Simulation summary

Task: estimate the r2SCAN result for NdTl3 [Pm-3m, cubic] (remark: 4f levels left out).
Answer: calculated band gap with spin-orbit coupling 0.00 eV

Task: estimate the r2SCAN result for AgAuO2 [Pmmm, orthorhombic].
Answer: calculated band gap with spin-orbit coupling 0.00 eV

Q: What does r2SCAN give for ZrPdSb2 [P4/nmm, tetragonal]?
A: The calculated band gap with spin-orbit coupling is 0.00 eV.

Task: estimate the r2SCAN result for NiPtSi [Pnma].
Answer: calculated band gap with spin-orbit coupling 0.00 eV
Experiment gives NiPtSi (P-62m) a band gap of 0 eV (metallic, no gap).

Task: estimate the r2SCAN result for Pd4Te [P-42_1c, tetragonal].
Answer: calculated band gap with spin-orbit coupling 0.00 eV

Q: What does r2SCAN+U give for MnSb4O12 [P1, triclinic]?
A: The calculated band gap with spin-orbit coupling is 1.92 eV.

Task: estimate the HSE06 result for Co2PtSe6 [C2/m, monoclinic].
Answer: calculated band gap with spin-orbit coupling 0.00 eV

Q: What does HSE06 give for Ba4CeZr3O12 [Im-3m, cubic]?
A: The calculated band gap with spin-orbit coupling is 4.30 eV.

Task: estimate the r2SCAN result for NbNi2Ir [Cmcm, orthorhombic].
Answer: calculated band gap with spin-orbit coupling 0.00 eV

Task: estimate the r2SCAN+rVV10 result for SrAuSbSe3 [P21/m].
Answer: calculated band gap with spin-orbit coupling 0.00 eV

Q: What does r2SCAN give for BaAg2SnGe [I4mm, tetragonal]?
A: The calculated band gap with spin-orbit coupling is 0.00 eV.

Q: What does r2SCAN give for La3Ni2Au4 [C2/m]?
A: The calculated band gap with spin-orbit coupling is 0.00 eV.